Crystal & Space group & System & Functional & Remark & Result & measured \\
\hline
MoCoNi3B5 & Amm2 & spin-restricted & r²SCAN & - & calculated density 7.59 g/cc; cohesive energy Ec 5.79 eV per atom; D(EF) 0.316 per eV per atom & - \\
PaRu2Si2 & I4/mmm & - & r²SCAN & the magnetic order is undecided & magnetization M 0.06 μB/atom & - \\
LiPN2 & I-42d & - & HSE & - & calculated energy gap 5.14 eV & - \\
Rb2CuC3 & R3m & - & HSE & - & calculated energy gap 3.86 eV & - \\
wurtzite GaN & - & - & AFQMC on cohesion (with the RPA's size correction) & - & AFQMC cohesive energy 4.61 eV per atom; fraction of the cohesive energy due to electron correlation 46 % & cohesive energy 4.53 eV per atom (wurtzite) \\
Ca2CoNiGe4 & P2_1/m & - & r²SCAN & - & volume per atom 18.2 Å³ per atom & - \\
TiNiAl & P63/mmc & - & r²SCAN & the magnetic order is undecided & maximum atomic magnetic moment μ_max 0.52 μB; μ_0M_s 0.00 T; abs((N_↑ − N_↓)/(N_↑ + N_↓)) at EF 0.0 %; magnetic energy difference ΔE = E_other − EFM (lowest-energy other order) -2 meV per magnetic atom & - \\
LiNiO2 & I4_1/amd & - & r²SCAN & - & E_form -1.54 eV per atom & LiNiO2 (R-3m): formation enthalpy -593.2 kJ/mol (powder, 298 K, high-temperature oxide melt drop solution calorimetry) \\
YScO3 & Ibca & - & r²SCAN & - & magnetization M 0.00 μB/atom & - \\
RbAgF2 & Cmcm & - & r2SCAN's harmonic phonons & - & zero-point renormalization of the band gap at fixed lattice parameters (r2SCAN phonons) -296 meV; phonon-induced bandgap shift ΔEg at room temperature (r2SCAN phonons, no thermal expansion) -451 meV & - \\
Ag2PdF6 & P-31m & - & HSE & - & calculated energy gap 2.26 eV & - \\
KCu5S3 & P2/m & - & r2SCAN+rVV10 & - & magnetization M 0.00 μB/atom & - \\
Li4CrF6 & Cmmm & - & r2SCAN+U & - & magnetization M 0.00 μB/atom & - \\
LaAuBr6 & C2 & no spin & r2SCAN+rVV10 & - & E_form -1.11 eV per atom & - \\
Na3CoFeO4 & C2 & - & r²SCAN & - & volume per atom 12.4 Å³ per atom & - \\
Mn2FePt4Ga & I4/mmm & - & r²SCAN & - & calculated density 14.54 g/cc; decomposition energy ΔEd (compound minus competing phases) -1 meV atom⁻¹; cohesive energy Ec 5.23 eV per atom; D(EF) 0.17 per eV per atom & - \\
Sr2ScO3Cl & P4/nmm & - & DD-r2SCANH with spin-orbit coupling & - & calculated energy gap 6.86 eV & - \\
YAgSe2 & P2_12_12_1 & - & r2SCAN+rVV10 & - & E_form -1.42 eV per atom & - \\
Ac2O2Te & I4/mmm & - & an optimally tuned hybrid (PBE-based) & - & optimally tuned αSR 34.9 %; second central moment of the Wannier function used in the tuning procedure 3.60 Å² & - \\
Li2RuH8 & Cm & - & r2SCAN+rVV10 & - & E_form -0.23 eV per atom & - \\
Hf4B2O11 & C2 & - & GGA-PBE & - & volume per atom 12.9 Å³ per atom & - \\
Tl2SnCl6 & Fm-3m & - & HSEsol & - & calculated energy gap 3.64 eV & - \\
(H3O)CoBr3 & P2_1 & - & r²SCAN & - & maximum atomic magnetic moment μ_max 2.47 μB; μ_0M_s 0.00 T; magnetic energy difference ΔE = E_other − EFM (lowest-energy other order) -17 meV per magnetic atom & - \\
NaBF4 & P3121 & - & r²SCAN & - & calculated density 2.62 g/cc; decomposition energy ΔEd (compound minus competing phases) 17 meV atom⁻¹; cohesive energy Ec 4.96 eV per atom & NaBF4 (ferruccite, Cmcm): density 2.507 g/cm³ (calculated from X-ray cell) \\